Compound & Space group & System & Theory & Remark & top zone-centre optical mode [1/cm] & measured \\
\hline
Na$_2$NiZnO$_4$ & P2/m, #10 & - & SOGGA & without LO-TO splitting & 534 & - \\
MgTa$_3$B$_8$ & P6/mmm, #191 & - & hybrid DFT (HSE06) & without LO-TO splitting & 847 & - \\
Cs2H2S & C2/c & - & DFT-LDA & without LO-TO splitting & 4163 & - \\
Rb$_2$Ag$_2$ThO$_4$ & C2/m, #12 & at the lattice parameters of Rb$_2$Na$_2$ThO$_4$ & r²SCAN+D4 & without LO-TO splitting & 545 & - \\
L12 Pt$_3$In & - & ε_[111] = +0.75%, uniaxial & hybrid DFT (HSE06) & without LO-TO splitting & 185 & - \\
ZrRuFeSn & F$\bar{4}$3m, #216 & - & MACE-MPA-0 (machine-learned potential) & without LO-TO splitting & 199 & - \\
K2AgSbO4 & I-4 & +2% biaxial strain in the (001) plane & DFT (PBEsol) & without LO-TO splitting & 656 & - \\
IrAlO$_4$ & I4$_1$md, #109 & - & SevenNet-l3i5 (machine-learned potential) & without LO-TO splitting & 792 & - \\
InSbS$_3$ & C2/m, #12 & biaxial ε$_∥$ = +0.5%, (100) plane & PET-MAD-S 1.6+D3(BJ) (machine-learned potential) & without LO-TO splitting & 320 & - \\
zinc sulfide (ZnS) & P3m1, #156 & - & PET-MAD-S 1.6 (machine-learned potential) & without LO-TO splitting & 344 & ZnS (F-43m): highest zone-centre phonon 277 cm⁻¹ (Raman scattering at room temperature) \\
MoCo & Pmma, #51 & - & hybrid DFT (HSE06) & without LO-TO splitting & 264 & - \\
Li$_2$AgCl$_3$ & Immm, #71 & - & DFT (PBEsol) & without LO-TO splitting & 380 & - \\
AlB$_4$N$_5$ & I$\bar{4}$m2, #119 & - & GFN1-xTB (tight binding) & without LO-TO splitting & 1091 & - \\
ZrPd$_2$Au & I4/mmm, #139 & under 20 GPa pressure & DFT (r2SCAN) & without LO-TO splitting & 215 & - \\
YInGaAlSb4 & Pm & - & DFT (r2SCAN) & without LO-TO splitting & 303 & - \\
CaMgZn & I4mm & - & DFT (PBEsol) & without LO-TO splitting & 221 & - \\
Be$_4$CdTe$_5$ & I$\bar{4}$m2, #119 & - & PET-OMAD-S (machine-learned potential) & without LO-TO splitting & 517 & - \\
magnesium sulfide (MgS) & P6$_3$mc, #186 & - & DFT (PBEsol) & without LO-TO splitting & 414 & MgS (Fm-3m): highest zone-centre phonon 240 cm⁻¹ (infrared spectroscopy) \\
Ni$_5$AuSn$_6$ & R$\bar{3}$, #148 & biaxial ε$_∥$ = -1.5%, (0001) plane & DFT (PBEsol) & without LO-TO splitting & 251 & - \\
BaCa$_2$MgO & P4/mmm, #123 & - & WC & without LO-TO splitting & 244 & - \\
Ti$_2$RhZn & Fm$\bar{3}$m, #225 & - & DFT (PBEsol) & without LO-TO splitting & 231 & - \\
SrRu$_2$O$_6$ & P$\bar{3}$1m, #162 & - & GAM & without LO-TO splitting & 616 & highest zone-centre phonon 632.5 cm⁻¹ (layered hexagonal, Ru honeycomb, powder, 300 K, polarized Raman) \\
SnPtS$_2$Se$_2$ & P$\bar{3}$m1, #164 & biaxial ε$_∥$ = +2%, (0001) plane & rev-vdW-DF2 & doubtful: it relaxed to a cell whose proportions differ from the given one's by over 8%; without LO-TO splitting & 294 & - \\
Zr$_2$HfNbSe$_8$ & C2/m, #12 & (100) biaxial strain, ε$_∥$ = +2%, ε$_⊥$ = 0 & r²SCAN+rVV10 & without LO-TO splitting & 254 & - \\
CsBr$_2$ & C2/m, #12 & at the lattice parameters of FrBr$_2$ & PET-MAD-S 1.6 (machine-learned potential) & without LO-TO splitting & 227 & - \\
zircon-type scandium vanadate & I4$_1$/amd, #141 & - & DFT (PBEsol) & without LO-TO splitting & 923 & highest zone-centre phonon 914.2 cm⁻¹ (powder, Raman) \\
MgBeGe$_2$P$_4$ & I$\bar{4}$, #82 & biaxial ε$_∥$ = +2%, (110) plane & PET-OMAD-S (machine-learned potential) & without LO-TO splitting & 517 & - \\
BaPtAlSn$_2$ & Imm2, #44 & - & DFT (r2SCAN) & without LO-TO splitting & 275 & - \\
delta-WN & P-6m2 & - & PET-OMat-S (machine-learned potential) & without LO-TO splitting & 389 & - \\
Cd6SSeTe4 & P3m1, No. 156 & - & r²SCAN+rVV10 & without LO-TO splitting & 198 & - \\
ordered Ir$_3$Si$_{0.5}$Ge$_{0.5}$ & I$\bar{4}$2m, #121 & - & DFT (r2SCAN) & without LO-TO splitting & 418 & - \\
germanium ditelluride (GeTe$_2$) & Fdd2, #43 & biaxial ε$_∥$ = -1.5%, (001) plane & PET-OMat-S+D3(BJ) (machine-learned potential) & without LO-TO splitting & 250 & - \\